triclinic CeP5O14: theory against experiment

Volume: calculated: r²SCAN+U 13.74 Å³/atom; r2SCAN 13.73 Å³/atom | lab: 13.53 Å³/atom (diffraction)